Computed values

According to WC, Zr6FeNi (I4/mmm, No. 139) has a density of states within about 0.2 eV of the Fermi energy of 1.075 states/eV per atom, a spin polarization around the Fermi energy of -3.17 % and a largest on-site spin moment of 0.708 μB.
At the WC level, Pt6SiSb (P4/mmm, No. 123) shows a density of states within about 0.2 eV of the Fermi energy of 0.646 states/eV per atom.
At the hybrid DFT (HSE06) level, Zr2CoNiSb2 (P-4m2, No. 115) (keeping the Zr2CoNiBi2 lattice) shows a calculated band-gap energy of 0.00 eV.
At the DFT (LDA) level, Ag2CaSiSSe3 (Cm) (remark: doubtful: it includes the strain energy of another functional's geometry) shows a formation enthalpy of -0.69 eV per atom.
At the MACE-MPA-0 (machine-learned potential) level, CrPd6Au2 (C2/m, No. 12) shows a bulk elastic modulus of 146 GPa.
According to DFT (r2SCAN), Ni5IrGe3 (Amm2, No. 38) has an atomic volume of 12.1 A^3/atom.
According to DFT (PBEsol), GdZrSb (I4/mmm, No. 139) (under 4 GPa pressure) has a density of states within about 0.2 eV of the Fermi energy of 0.917 states/eV per atom, a spin polarization around the Fermi energy of -24.72 % and a largest on-site spin moment of 6.919 μB.
Experiment gives HgTe (F-43m) a shear modulus of 14.6 GPa (290 K, Hill average from single-crystal stiffnesses), a Young's modulus of 39.4 GPa (290 K, Hill average from single-crystal stiffnesses), a C11 of 54.8 GPa (zincblende, 290 K), a C12 of 36.6 GPa (zinc blende, 300 K), a C44 of 21.1 GPa (zinc blende, 300 K) and a Poisson's ratio of 0.344 (isotropic average of measured elastic constants). At the DFT (LDA) level, zincblende HgTe shows a VRH shear modulus G of 15.14 GPa, an aggregate Young's modulus Y (VRH) of 41.01 GPa, an elastic stiffness constant C11 of 58.40 GPa, an elastic stiffness constant C12 of 41.43 GPa, an elastic stiffness constant C44 of 22.30 GPa and a νH of 0.355.